DFT results

According to rev-vdW-DF2, a free-standing 2D crystal of orthorhombic GeS (2-layer) has a computed band gap of 1.41 eV. Experimentally, GeS (Pnma) has a band gap of 1.6 eV (nanostructure, 60 layers, absorption edge).
According to r²SCAN, the Si9C(11-20) surface (R3m) (film 5.5 angstroms in thickness) has a computed band gap of 0.00 eV.
At the HSE06@PBE level, the BeCd2SSe2(010) surface (Imm2) (film 6.1 angstroms in thickness) shows a computed band gap of 2.17 eV.
At the PBEsol level, karrooite (MgTi2O5) (Cmcm) shows a computed band gap of 2.70 eV. Experiment gives MgTi2O5 (Cmcm) a band gap of 3.6 eV (298 K).